Compound, Symmetry, Case, Theory, Remark, Electron work function [eV], observed
CoNi2Si6, Immm, "(100) surface, 3.8 Å film", DFT (r2SCAN), -, 4.7, -
PtTiSe2Te2, #156, "two-dimensional structure, N = 2 layers", DFT-PBE, doubtful, 5.1, -
ZrSnS2Se2, -, "neutral S vacancy in a sheet, 36-atom cell", DFT-PBE, -, 5.4, -
CrFeTe2, P-3m1, "(10-10) surface, 3.5 Å film", DFT-PBEsol, -, 4.5, -
W3Ge2Si4(010), #12, 4.6 Å thick film, PW91, -, 4.5, -
Al2CuNi(110), #123, 6.2 Å thick film, DFT-PBEsol, -, 4.7, -
MnP-type iridium monosilicide(001), #62, 9.4 Å thick film, DFT (LDA), -, 4.9, IrSi (Pnma): work function = 5.08 eV (photoemission in UHV)
Sn4CuAu3(100), #12, 10.8 Å thick film, PW91, -, 4.2, -
W2V, -, "thin film exposing the (001) face, slab thickness ca. 13 Å, Miller indices {110} in the underlying cubic lattice, Mo substitution at the outermost W positions", DFT-PBEsol, -, 4.6, -
carbon, #69, "two-dimensional structure, 1 ML", rev-vdW-DF2, -, 4.4, "C (P63/mmc): work function = 4.8 eV (film, 7 layers, Kelvin probe force microscopy in ultra-high vacuum)"
TiCo, -, "thin film exposing the (110) face, thickness ≈ 8 Å, Zr substituted for the outermost Ti", DFT (r2SCAN), -, 3.5, -
Co2GeSi(100), #4, 9.0 Å thick film, DFT-PBE, -, 4.3, -